Computed values

r²SCAN gives aluminum monoxycarbide (space group #122) (temperature: 300) a r2SCAN Boltzmann-transport lattice thermal conductivity κ_l along the best-conducting direction at 300 K of 46.08 W/(m K), a κ_L (avg., isotopically pure, 300 K, r2SCAN-BTE) of 41.26 W/(m K), a relative weight of four-phonon processes in the scattering of heat-conducting phonons at 300 K (r2SCAN Boltzmann transport) of 5.8 %, a κ-weighted median phonon MFP (r2SCAN, BTE, 300 K) of 38.1 nm, a lattice contribution to the thermal conductivity along a at 300 K (Boltzmann transport, r2SCAN functional) of 38.76 W/(m K) and a κ_lat,b (300 K, BTE, r2SCAN) of 38.76 W/(m K).

r²SCAN+rVV10 gives IrBe2 (space group #63) a density ρ of 11.64 g/cm^3, a decomposition energy ΔE_d (compound minus competing phases) of -58 meV/atom, a cohesive energy of the solid of 5.71 eV/atom and an electronic density of states at the Fermi level N(E_F) of 0.18 per eV per atom.

r²SCAN gives cubic perovskite strontium ferrate(IV) a bulk modulus B of 156 GPa. In the lab, SrFeO3 (Pm-3m) shows a bulk modulus of 146 GPa.

r²SCAN+rVV10 gives the (10-10) surface of Zn3SbTe2 (space group P3m1) an E_surf of 0.47 J/m^2.